{"formula": "Mo2S3Se", "sg": "P3m1, No. 156", "xc": "PET-MAD-S 1.6+D3(BJ) (machine-learned potential)", "cell volume per atom [A^3/atom]": 18.5}
{"formula": "cubic BAs", "measured": "volume 13.63 Å³/atom (diffraction)", "xc": "GFN1-xTB (tight binding)", "cell volume per atom [A^3/atom]": 13.1}
{"formula": "AlBNP", "sg": "P-6m2, No. 187", "xc": "PBE+D3(BJ)", "cell volume per atom [A^3/atom]": 14.1}
{"formula": "Ni2SiGe", "sg": "Pmc21", "xc": "SevenNet-0 (machine-learned potential)", "cell volume per atom [A^3/atom]": 12.9}
{"formula": "MgNi2O3", "sg": "P-3m1", "xc": "rigid-ion Morse (force field)", "cell volume per atom [A^3/atom]": 9.3}
{"formula": "InGa3Se4", "sg": "Cm, No. 8", "xc": "PET-OMAD-S+D3(BJ) (machine-learned potential)", "cell volume per atom [A^3/atom]": 24.0}
{"formula": "Al5P2As3", "sg": "R3m", "xc": "DFT-r2SCAN", "cell volume per atom [A^3/atom]": 21.9}
{"formula": "Cd2MgZnTe4", "sg": "P2221", "xc": "PBE+D3", "cell volume per atom [A^3/atom]": 33.1}
{"formula": "TaTiN2", "sg": "P4/mmm, No. 123", "case": "+2.4% biaxial strain in the (001) plane", "xc": "revPBE", "cell volume per atom [A^3/atom]": 10.8}
{"formula": "VF2", "sg": "P42/mnm", "measured": "volume 12.44 Å³/atom (diffraction)", "xc": "RPBE", "cell volume per atom [A^3/atom]": 13.4}
{"formula": "WMoCSi", "sg": "P3m1, No. 156", "case": "-2% biaxial strain in the (0001) plane", "xc": "DFT-PBEsol", "cell volume per atom [A^3/atom]": 12.0}
{"formula": "Ga2AlSb3", "sg": "I-4m2, No. 119", "xc": "DFT-PBEsol", "cell volume per atom [A^3/atom]": 29.2}